DFT results

formula & symmetry & system & theory & average volume per atom [Å³/atom] & expt. \\
\hline
Ti$_3$ZrSr$_4$O$_{12}$ & Pmmm & biaxially strained by +0.5% in the (010) plane & DFT (r2SCAN) & 12.7 & - \\
ZrPbGeSiO8 & P2 & - & MACE-MPA-0 (machine-learned potential) & 11.1 & - \\
NiCoFe & P3m1 & -1.5% axial strain in the [0001] direction & SevenNet-l3i5 (machine-learned potential) & 10.9 & - \\
PbSnGe$_2$ & Pmm2 & - & MACE-MPA-0 (machine-learned potential) & 25.3 & - \\
AuNa$_3$ & Fm-3m & - & DFT-LDA & 21.6 & - \\
α-Si$_3$N$_4$ & P31c & - & PET-OMat-S (machine-learned potential) & 10.7 & volume 10.49 Å³/atom (diffraction) \\
AlFe$_2$Dy$_2$Ge$_4$ & Cmce & - & DFT (PBE) & 17.4 & - \\
HfZr$_3$O$_8$ & P4/mmm & - & SevenNet-l3i5 (machine-learned potential) & 11.3 & - \\